Simulation summary

crystal; symmetry; case; experiment; functional; remark; result
ZrRhAl5; P4/mmm, no. 123; Zn incorporated on the Al sublattice (12-fold site), 5% Zn; -; PBEsol; -; average DOS within approximately ±0.4 eV of the Fermi level 0.289 states/eV per atom
Ag2CdSnS3Se; Cm, no. 8; -; -; MACE-MPA-0 (machine-learned potential); -; "modulus of rigidity (Hill average) 12.34 GPa; VRH-averaged elastic modulus E 33.96 GPa; polycrystalline Poisson's ratio ν (Hill average) 0.376"
In3Si3PTe8; P1, no. 1; middle pair; -; rMS-RPBEl; doubtful: the moment doesn't fit the electron count, so bands are partly filled on this k-mesh; "calculated largest energy gap near the Fermi level 0.397 eV; calculated E_LUMO − E_HOMO 0.000 eV"
Au3Ag2; P4/m; neutral Ag vacancy, 30-atom cell; -; r2SCAN; -; "mean outward relaxation of the nearest neighbours around the defect -0.046 Å; greatest distance moved by any host atom 0.068 Å"
Au3Ag; P63/mmc, no. 194; neutral Ag vacancy defect, 24-atom cell; -; TM; doubtful; average DOS within approximately ±0.4 eV of the Fermi level 0.251 states/eV per atom
CrNi4; I4/m, no. 87; (001) slab, 6.9 Å film; -; PBEsol; -; magnetic moment 0.26 Bohr magnetons per atom
Ca3Ga4Al2; C2/m, no. 12; (010) slab, 4.4 Å film; -; PBEsol; -; average DOS within approximately ±0.2 eV of the Fermi level 0.655 states/eV per atom
Sr2SnO4; Cmce, no. 64; Ga incorporated on the Sn sublattice, 1 in 4; undoped Sr2SnO4 (Cmce): optical gap = 4.6 eV (roughly, at an unstated temperature, by optical absorption); B1WC; -; "calculated largest energy gap near the Fermi level 3.716 eV; net magnetic moment of the simulation cell (spin only) 1 Bohr magnetons; maximum local spin moment 0.253 Bohr magnetons"
BaO8Cl2; Fddd, no. 70; neutral O self-interstitial, 44-atom cell; -; HSE06; -; greatest distance moved by any host atom 0.891 Å
Mg2In9Sn; P4/mmm, no. 123; -; -; TM; -; average DOS within approximately ±0.4 eV of the Fermi level 0.440 states/eV per atom
cubic BaNbO3; -; Rb incorporated on the Ba sublattice, 1 in 8; -; r2SCAN+D3(BJ)-ATM+SOC; -; average DOS within approximately ±0.4 eV of the Fermi level 0.265 states/eV per atom
CoPt7; Fm-3m; Mn substituting for Co, 1 in 4; -; HSE06; doubtful: it includes the strain energy of another functional's geometry; substitution energy E_sub -0.75 eV
Al4NAs3; C2, no. 5; neutral interstitial H atom, 48-atom cell; -; AM05; -; average DOS within approximately ±0.4 eV of the Fermi level 0.149 states/eV per atom
Ag4SiO4; P42/n, no. 86; -; -; HSE06; -; calculated energy gap 1.99 eV
Nb2Co3Zn2; R-3m, no. 166; -; -; MACE-MPA-0 (machine-learned potential); -; "modulus of rigidity (Hill average) 56.10 GPa; VRH-averaged elastic modulus E 150.0 GPa; second-order elastic constant C11 290.8 GPa; second-order elastic constant C12 134.6 GPa; second-order elastic constant C13 90.78 GPa; second-order elastic constant C33 205.0 GPa"
PdNi7; R-3m; -; -; r2SCAN; doubtful: it includes the strain energy of another functional's geometry; E_f 0.06 eV per atom